Formula; Space group; Theory; Cell volume per atom [Å³/atom]; observed
RhSn; P213; DFT-r2SCAN; 17; volume 16.90 Å³/atom (diffraction)